Computed values

## monoclinic VMoSb4 in Cm, no. 8
GGA-PBEsol results
remark: without LO-TO splitting
highest phonon wavenumber at q = 0 (without LO–TO splitting): 279 1/cm

## double perovskite strontium aluminum tantalate
GGA-PBEsol results
remark: without LO-TO splitting
highest phonon wavenumber at q = 0 (without LO–TO splitting): 859 1/cm

## cubic Hf3SnO8 in P-43m, no. 215
r²SCAN results
remark: without LO-TO splitting
highest phonon wavenumber at q = 0 (without LO–TO splitting): 735 1/cm

## Ga3Al3TeSe2S3 in P31m, +1% biaxial strain in the (0001) plane
PET-OMat-S+D3(BJ) (machine-learned potential) results
remark: without LO-TO splitting
highest phonon wavenumber at q = 0 (without LO–TO splitting): 410 1/cm

## monoclinic LiScSTe in Cc, no. 9
GGA-PBEsol results
remark: without LO-TO splitting
highest phonon wavenumber at q = 0 (without LO–TO splitting): 349 1/cm

## trigonal RbLiSnCl6 in P312, no. 149, (0001)-plane biaxial strain: +1.6%, cell clamped out of plane
r²SCAN results
remark: without LO-TO splitting
highest phonon wavenumber at q = 0 (without LO–TO splitting): 313 1/cm

## trigonal SnSi3Ge4 in P3m1, no. 156
HSE results
remark: without LO-TO splitting
highest phonon wavenumber at q = 0 (without LO–TO splitting): 466 1/cm

## rhombohedral NaAu2AlF6 in R-3, no. 148
r²SCAN results
remark: without LO-TO splitting
highest phonon wavenumber at q = 0 (without LO–TO splitting): 557 1/cm

## Cd3Zn3S2Se4 in P3m1
Stillinger-Weber (force field) results
remark: without LO-TO splitting
highest phonon wavenumber at q = 0 (without LO–TO splitting): 418 1/cm

## orthorhombic AuAs in Cmcm, no. 63
LDA results
remark: without LO-TO splitting
highest phonon wavenumber at q = 0 (without LO–TO splitting): 189 1/cm

## In2Si2O7 in C2/m, +1% uniaxial strain along [001]
GGA-PBEsol results
remark: without LO-TO splitting
highest phonon wavenumber at q = 0 (without LO–TO splitting): 1119 1/cm
measured: unstrained In2Si2O7 (C2/m): highest zone-centre phonon 1175 cm⁻¹ (infrared spectroscopy)

## rhombohedral Pb3Be2S5 in R-3m, no. 166
GGA-PBEsol results
remark: without LO-TO splitting
highest phonon wavenumber at q = 0 (without LO–TO splitting): 360 1/cm

## triclinic Pb2HfZrO6 in P1, no. 1, at 6 GPa
GGA-PBEsol results
remark: without LO-TO splitting
highest phonon wavenumber at q = 0 (without LO–TO splitting): 799 1/cm

## hexagonal YAgP in P-6m2, no. 187
HISS results
remark: without LO-TO splitting
highest phonon wavenumber at q = 0 (without LO–TO splitting): 318 1/cm

## L12-ordered Fe3Pt
GGA-PBEsol results
remark: without LO-TO splitting
highest phonon wavenumber at q = 0 (without LO–TO splitting): 291 1/cm

## monoclinic In3BP2Sb2 in Cm, no. 8
PET-OMAD-S (machine-learned potential) results
remark: without LO-TO splitting
highest phonon wavenumber at q = 0 (without LO–TO splitting): 533 1/cm

## CuAl2-type Ta2Ni in I4/mcm, no. 140, +3% (001) biaxial strain
r²SCAN results
remark: without LO-TO splitting
highest phonon wavenumber at q = 0 (without LO–TO splitting): 360 1/cm

## rhombohedral scandium aluminate in R-3, no. 148
GGA-PBEsol results
remark: without LO-TO splitting
highest phonon wavenumber at q = 0 (without LO–TO splitting): 688 1/cm

## tetragonal AgAuCdGeTe4 in I-4, no. 82
PET-MAD-S 1.6 (machine-learned potential) results
remark: without LO-TO splitting
highest phonon wavenumber at q = 0 (without LO–TO splitting): 202 1/cm

## rhombohedral LiK2BiCl6 in R3, no. 146
HISS results
remark: without LO-TO splitting
highest phonon wavenumber at q = 0 (without LO–TO splitting): 273 1/cm

## hexagonal BeZn2SeTe2 in P63mc, no. 186, cell parameters taken from BeZn2STe2
GGA-PBEsol results
remark: without LO-TO splitting
highest phonon wavenumber at q = 0 (without LO–TO splitting): 540 1/cm

## triclinic YCuW2O8 in P-1, no. 2
GGA-PBEsol results
remark: without LO-TO splitting
highest phonon wavenumber at q = 0 (without LO–TO splitting): 897 1/cm

## monoclinic Fe2CoPt3 in P2/m, no. 10
PET-OMat-S (machine-learned potential) results
remark: without LO-TO splitting
highest phonon wavenumber at q = 0 (without LO–TO splitting): 235 1/cm

## orthorhombic W4Pd in Fmmm, no. 69
PET-OMat-S (machine-learned potential) results
remark: without LO-TO splitting
highest phonon wavenumber at q = 0 (without LO–TO splitting): 203 1/cm

## orthorhombic scandium monogermanide in Cmcm, no. 63, +1.5% shear, axes [001] and [100]
GGA-PBEsol results
remark: without LO-TO splitting
highest phonon wavenumber at q = 0 (without LO–TO splitting): 272 1/cm

## tetragonal MgHgS2 in P-4m2, no. 115, ε_[100] = -3%, uniaxial
GGA-PBEsol results
remark: without LO-TO splitting
highest phonon wavenumber at q = 0 (without LO–TO splitting): 348 1/cm

## monoclinic sodium ozonide in P21, no. 4, ε = +1% along [001], all other strain components zero
GGA-PBEsol results
remark: without LO-TO splitting
highest phonon wavenumber at q = 0 (without LO–TO splitting): 1066 1/cm

## tetragonal Ca2La4Mn2ON in I4/mmm, no. 139
GGA-PBEsol results
remark: without LO-TO splitting
highest phonon wavenumber at q = 0 (without LO–TO splitting): 405 1/cm

## trigonal Cd3Se2Te in P3m1, no. 156, (0001)-plane biaxial strain: +3%, cell clamped out of plane
HSE results
remark: without LO-TO splitting
highest phonon wavenumber at q = 0 (without LO–TO splitting): 184 1/cm

## Cs3AuI2 in I4/mmm
HISS+SOC results
remark: without LO-TO splitting
highest phonon wavenumber at q = 0 (without LO–TO splitting): 66 1/cm

## hexagonal InBiO2 in P63/mmc, no. 194, -3.6% (11-20) biaxial strain
HSE results
remark: without LO-TO splitting
highest phonon wavenumber at q = 0 (without LO–TO splitting): 594 1/cm

## trigonal Hg8SSe7 in P3m1, no. 156
PET-OMAD-S (machine-learned potential) results
remark: without LO-TO splitting
highest phonon wavenumber at q = 0 (without LO–TO splitting): 245 1/cm